Simulation summary

Crystal	Space group	Case	Method	Remark	Result	measured
PtN2 (platinum pernitride)	Pa-3, cubic	-	a search for surface states (r²SCAN)	a learned potential puts a cut that couldn't be used 0.27 J/m² lower	calculated energy range of the band gap covered by surface states 1.66 eV	-
stannite Cu2HgGeTe4	I-42m	-	HSE06	-	net magnetic moment μ 0.00 Bohr magnetons per atom	-
Tb32GaPo31	Pm-3m, cubic	-	r²SCAN+rVV10	4f moments left out	net magnetic moment μ 0.00 Bohr magnetons per atom	-
LiGeSbTe3	P1, triclinic	-	the study of doping limits (r²SCAN+rVV10, against HSE06's band edges)	-	p-type doping limit relative to the valence band maximum 0.10 eV; depth of the n-type pinning level below the bottom of the conduction band 0.21 eV	-
K4ZnAs2	R-3m, rhombohedral	-	the study of doping limits (r²SCAN, against HSE06's band edges)	-	depth of the n-type pinning level below the bottom of the conduction band -0.97 eV; p-type doping limit relative to the valence band maximum 0.60 eV	-
SrGaAs	P3m1, trigonal	-	r2SCAN	-	average volume per atom 26.0 Å^3/atom	-
Y2AuS	Cmcm	(101) surface	r2SCAN	-	surface formation energy 0.90 J/m^2	-
NiSn(10-10) slab	P63/mmc, hexagonal	no spin	r2SCAN	-	surface formation energy 1.27 J/m^2	-
Ti4Fe	I4/m	-	r2SCAN	-	ΔEf -0.05 eV per atom	-
SmCoC2	Cc, monoclinic	-	r²SCAN+rVV10	4f moments left out; the magnetic order is undecided	site magnetic moment (max.) 0.29 μB; saturation magnetic polarisation Js 0.00 T; unsigned degree of spin polarisation at EF 0.00 %; energy of the lowest non-ferromagnetic order relative to the ferromagnetic state -3 meV per magnetic atom	-
Ga27As26N	P1, triclinic	-	r2SCAN	-	ΔEf -0.43 eV per atom	-
In24SbAs7O56	C2	-	r2SCAN	-	average volume per atom 11.5 Å^3/atom	-
FeNi	Fd-3m, cubic	-	r2SCAN	-	net magnetic moment μ 1.83 Bohr magnetons per atom	Fe0.5Ni0.5 (alloy, Fm-3m): saturation moment per atom = 1.56 μB (single crystal, 300 K, disordered, volume magnetization)
Bi12Ta3MoO28	P1, triclinic	-	r2SCAN	-	ρ 9.06 g/cm^3; decomposition energy (negative if stable) 29 meV/atom; energy of cohesion 4.92 eV per atom	-
KSbP2Se6	P21, monoclinic	-	r²SCAN+rVV10	-	average volume per atom 27.4 Å^3/atom	volume = 27.52 Å³/atom (diffraction)
Ti3SiN2	P63/mmc, hexagonal	-	PBEsol	-	net magnetic moment μ 0.00 Bohr magnetons per atom	-